First-principles data

Compound & Symmetry & Case & experiment & Theory & Remark & V/N [Å³/atom] \\
\hline
Cd2HgS3 & P3m1 & - & - & PET-OMAD-S (machine-learned potential) & - & 24.9 \\
fcc Pt & - & ε_[110] = -1.6%, uniaxial & unstrained Pt (Fm-3m): volume = 15.09 Å³/atom (diffraction) & DFT (PBEsol) & - & 15.0 \\
wurtzite MgSe & - & - & - & PET-OMat-S+D3(BJ) (machine-learned potential) & - & 25.9 \\
half-Heusler CoTiSb & - & at a pressure of 8 GPa & - & AM05 & - & 15.7 \\
Ca$_2$PI & #166 & - & volume = 29.75 Å³/atom (diffraction) & DFT-LDA & - & 27.5 \\
periclase (MgO) & - & - & volume = 9.34 Å³/atom (300 K, diffraction) & r²SCAN+D4 & - & 9.2 \\
WRu$_2$Ag intermetallic & #225 & - & - & r²SCAN+SOC & - & 14.9 \\
titanium nickel silicide TiNiSi & #216 & at a pressure of 5 GPa & TiNiSi (Pnma) at ambient pressure: volume = 13.19 Å³/atom (diffraction) & DFT (PBEsol) & - & 13.6 \\
ordered Sc$_{0.5}$Ga$_{0.5}$N & #166 & - & - & SevenNet-l3i5 (machine-learned potential) & - & 10.7 \\
cadmium arsenide CdAs$_2$ & #98 & -1.6% (001) biaxial strain & - & PBE+D3 & - & 25.0 \\
B1 HfN & - & +1.2% (110) biaxial strain & unstrained HfN (Fm-3m): volume = 11.53 Å³/atom (diffraction) & DFT (r2SCAN) & - & 11.8 \\
HfZr2B6 & R-3m & - & - & PET-OMAD-S (machine-learned potential) & - & 10.0 \\
rock-salt RbH & Fm-3m & - & volume = 27.50 Å³/atom (diffraction) & PET-OMAD-S (machine-learned potential) & - & 26.1 \\
Heusler AlPd$_2$Sc & - & - & - & DFT (PBEsol) & - & 15.7 \\
wurtzite CdTe & P63mc & - & CdTe (F-43m): volume = 34.01 Å³/atom (diffraction) & revPBE+D3(BJ) & - & 34.3 \\
zinc-blende AlAs & F-43m & at 2 GPa & AlAs (F-43m) at ambient pressure: volume = 22.67 Å³/atom (diffraction) & DFT (PBE) & - & 22.8 \\
TaMo2 & I4/mmm & - & - & EAM (force field) & - & 16.3 \\
rock-salt CaO & Fm-3m & at 4 GPa & CaO (Fm-3m) at ambient pressure: volume = 13.94 Å³/atom (298 K, diffraction) & DFT (PBEsol) & - & 13.1 \\
fcc Al & - & - & volume = 16.41 Å³/atom (diffraction) & DFT (PBEsol) & - & 16.2 \\
Sc2AlN3 & P-3m1 & - & - & MACE-MPA-0 (machine-learned potential) & - & 10.5 \\
zinc-blende BeSe & F-43m & - & - & DFT (PBEsol) & - & 17.0 \\
rubidium lithium oxide RbLiO & #129 & - & RbLiO (Pnma): volume = 17.11 Å³/atom (diffraction) & PET-OMAD-S (machine-learned potential) & doubtful: it relaxed to a cell whose proportions differ from the given one's by over 8% & 17.3 \\
AlBP$_2$ & #115 & - & - & DFT (PBEsol) & - & 15.7 \\
alpha-CaF$_2$ & - & - & volume = 13.50 Å³/atom (100 K, diffraction) & DFT (PBEsol) & - & 13.3 \\
AlSb & F-43m & - & volume = 28.86 Å³/atom (diffraction) & DFT (PBEsol) & - & 29.2 \\
AuPd$_2$Sn intermetallic & #187 & - & - & DFT (PBE) & - & 18.7 \\
rock-salt PbSe & #225 & ε_[001] = +1.5%, uniaxial & unstrained PbSe (Fm-3m): volume = 28.45 Å³/atom (120 K, diffraction) & DFT-LDA & - & 27.8 \\
c-BN & - & at a pressure of 4 GPa & BN (F-43m) at ambient pressure: volume = 5.91 Å³/atom (diffraction) & PET-OMAD-S (machine-learned potential) & - & 5.8 \\
α-GeTe & #160 & +2.4% (0001) biaxial strain & unstrained GeTe (Fm-3m): volume = 27.27 Å³/atom (diffraction) & PET-OMAD-S (machine-learned potential) & - & 26.5 \\
alpha-Sn & #227 & - & volume = 34.19 Å³/atom (diffraction) & DFT (PBE) & - & 36.8 \\
lithium fluoride LiF & #225 & +0.5% (111) biaxial strain & unstrained LiF (Fm-3m): volume = 8.17 Å³/atom (diffraction) & DFT (PBE) & - & 8.6 \\
Ba$_4$Cl$_5$F$_3$ & #215 & - & - & DFT (PBEsol) & - & 27.5 \\